crystal; space group; theory; enthalpy of formation [eV per atom]; observed
hexagonal YCo4Ni; P6/mmm; GGA-PBE; -0.15; -
monoclinic PCl4; P21; r2SCAN+rVV10; -0.82; -
tetragonal YTaO4; I41/amd; r²SCAN; -3.42; YTaO4 (M' monoclinic, P2/c): formation enthalpy -2067 kJ/mol (powder, 298 K, oxide melt solution calorimetry with literature oxide enthalpies)
orthorhombic Sr2PbZrO5; Ima2; r²SCAN; -2.88; -
LiMoNF5; P-1; r²SCAN; -2.48; -
KCdSb; P4/nmm; r²SCAN; -0.53; -
trigonal Ni2Be2Si; P3m1; GGA-PBEsol; -0.42; -
ZnCoAl4O8; F-43m; r2SCAN+U; -2.91; -